Computed values

Task: estimate the r2SCAN result for In₄Ga₂AlAs₇ (space group No. 5) (-1.6% equibiaxial strain in (001)).
Answer: average volume per atom 25.4 Å3/atom

Task: estimate the MACE-MPA-0 (machine-learned potential) result for Ga₄Al₂AsSb₅ (space group No. 5) (-1% equibiaxial strain in (001)).
Answer: average volume per atom 28.4 Å3/atom

In the lab, SrTiO3 (Pm-3m) shows a volume of 11.91 Å³/atom (diffraction).
Q: What does PBEsol give for STO (space group No. 99)?
A: The average volume per atom is 11.8 Å3/atom.

Q: What does WC give for TiTcPtAl (space group No. 216)?
A: The average volume per atom is 14.3 Å3/atom.

Q: What does PET-MAD-S 1.6 (machine-learned potential) give for La4RuAg2 (space group C2/m) (at 6 GPa)?
A: The average volume per atom is 24.0 Å3/atom.

Q: What does r2SCAN give for SnGe₂SeTe₂ (space group No. 164)?
A: The average volume per atom is 26.8 Å3/atom.

When unstrained CaGe2O5 (P-1) is measured, the volume is 11.35 Å³/atom (diffraction).
Q: What does PET-MAD-S 1.6 (machine-learned potential) give for triclinic CaGe₂O₅ (+3% equibiaxial strain in (010))?
A: The average volume per atom is 11.9 Å3/atom.

Task: estimate the MACE-MPA-0 (machine-learned potential) result for V₇Ru (space group No. 139).
Answer: average volume per atom 13.5 Å3/atom

Task: estimate the WC result for Hf₂Mn₄Al₃ (space group No. 164) (spin-unpolarized).
Answer: average volume per atom 13.9 Å3/atom

Q: What does PET-OMat-S (machine-learned potential) give for HfMoN2 (space group P-6m2)?
A: The average volume per atom is 11.1 Å3/atom.

Q: What does MACE-MPA-0 (machine-learned potential) give for Lu₂BiO₂ (space group No. 139) (under 2.5 GPa)?
A: The average volume per atom is 18.4 Å3/atom.

Experiment gives TlGaTe2 (I4/mcm) a volume of 30.48 Å³/atom (diffraction).
Q: What does HSE06 give for thallium gallium telluride (space group No. 40)?
A: The average volume per atom is 43.3 Å3/atom.

In the lab, BaSnO3 (Pm-3m) at ambient pressure shows a volume of 13.87 Å³/atom (diffraction).
Q: What does mBEEF give for BaSnO3 (space group R-3) (at 15 GPa)?
A: The average volume per atom is 14.4 Å3/atom.

Q: What does WC give for Mg₂HgO₃ (space group No. 10)?
A: The average volume per atom is 11.4 Å3/atom.

Task: estimate the OFR2 result for Cr₅W₄ (space group No. 164).
Answer: average volume per atom 13.3 Å3/atom

Task: estimate the r2SCAN result for In₄Cd₃ (space group No. 166) (under 1.5 GPa).
Answer: average volume per atom 24.3 Å3/atom